Simulation summary

| crystal | symmetry | case | theory | remark | result | observed |
|---|---|---|---|---|---|---|
| hexagonal B2 Co6 Sn5 | P$\bar{6}$2m, No. 189 | - | DFT-PBE | - | volume per atom 14.3 Å^3/atom | - |
| tetragonal PbTiO$_{3}$ | - | - | GW (G₀W₀@LDA) | - | calculated E$_{gap}$ 3.32 eV | - |
| high quartz (SiO$_{2}$) | - | +0.8% biaxial strain in the (11-20) plane | DFT-PBE | - | strain energy per atom 1.087 meV/atom; half-trace of the in-plane stress tensor (compression negative) 1.672 GPa | - |
| Au6SnGe | Pmm2 | -1.6% biaxial strain in the (001) plane | PET-MAD-S 1.6 (machine-learned potential) | doubtful: it relaxed to a cell whose proportions differ from the given one's by over 8% | strain energy per atom 2.546 meV/atom; half-trace of the in-plane stress tensor (compression negative) -1.477 GPa | - |
| trigonal Bi4 Ge1 Te7 | P$\bar{3}$m1, No. 164 | - | DFT (LDA) | - | ΔH$_{f}$ -0.18 eV/atom | formation enthalpy = -191 kJ/mol, or -0.165 eV/atom (quantitative DTA) |
| Ba2Zr2N3F3 | P4mm | -1% biaxial strain in the (001) plane | DFT-PBE | - | ε$_{zz}$ (z normal to the (001) plane) 1.168 % | - |
| cubic intermetallic TaNb$_{3}$ | Fm$\bar{3}$m, No. 225 | - | PW91 | - | mean density of states in a window of roughly ±0.2 eV centred on E$_{F}$ 1.469 states/eV per atom; ⟨v$_{F}$⟩ 5.314 10⁵ m/s | - |
| Fe2SeTe | P4mm | -3.6% biaxial strain in the (001) plane, other dimensions held | DFT (LDA) | - | mean density of states in a window of roughly ±0.2 eV centred on E$_{F}$ 0.822 states/eV per atom; ⟨v$_{F}$⟩ 2.695 10⁵ m/s; spin polarization P close to the Fermi level -18.23 %; maximum site-projected spin moment 1.716 μ_B; strain energy per atom 35.35 meV/atom; half-trace of the in-plane stress tensor (compression negative) -9.665 GPa | - |